First-principles data

[GFN1-xTB (tight binding)] SiGe (space group P63mc): atomic volume = 23.1 Å^3/atom
[HSE06 hybrid DFT] strontium bromide (space group P63/mmc, #194): atomic volume = 30.5 Å^3/atom [measured: SrBr2 (P4/n): volume = 32.22 Å³/atom (diffraction)]
[rev-vdW-DF2] FeC6Ge2N6 (space group P-3, #147) (remark: doubtful: the cell's symmetry or starting geometry may have kept it from a lower structure): atomic volume = 16.0 Å^3/atom
[r2SCAN meta-GGA] Ti5Ni3 (space group Im-3m): atomic volume = 14.0 Å^3/atom
[MACE-MPA-0+D3(BJ) (machine-learned potential)] SiGeSb2Se6 (space group R-3, #148), R-3 ordered phase, 0% dissimilar pairs: atomic volume = 26.2 Å^3/atom
[MACE-MPA-0 (machine-learned potential)] TiCu2Al (space group P4/mmm, #123): atomic volume = 13.7 Å^3/atom [measured: TiCu2Al (Fm-3m): volume = 13.66 Å³/atom (diffraction)]
[HSE12s] Au2ZnGa3 (space group Pn-3m): atomic volume = 18.8 Å^3/atom
[rev-vdW-DF2] Zr3HfSe2Te6 (space group P2/m, #10), biaxial ε_∥ = -2.4%, (010) plane: atomic volume = 27.7 Å^3/atom
[r2SCAN+rVV10] Ti4MoWSe2Te10 (space group Cm, #8), under uniaxial strain of -1% in the [010] direction: atomic volume = 26.0 Å^3/atom
[EAM (force field)] Fe4Ni5 (space group I4/m, #87), 10 GPa: atomic volume = 10.5 Å^3/atom
[PET-OMat-S (machine-learned potential)] HfCuIn (space group P-62m, #189): atomic volume = 18.3 Å^3/atom
[HSE06 hybrid DFT] Cs2InH5 (space group P4/mmm, #123): atomic volume = 22.3 Å^3/atom
[GGA-PBEsol] La2YIn3Te6 (space group C2/m, #12): atomic volume = 34.1 Å^3/atom
[r2SCAN meta-GGA] HgZn6S7 (space group R3m, #160): atomic volume = 20.4 Å^3/atom
[GGA-PBEsol] Mn2Pd4SiGe (space group Amm2, #38), spin-unpolarized: atomic volume = 13.3 Å^3/atom
[MACE-MPA-0 (machine-learned potential)] LaCoAuGa2 (space group P4/nmm, #129): atomic volume = 19.5 Å^3/atom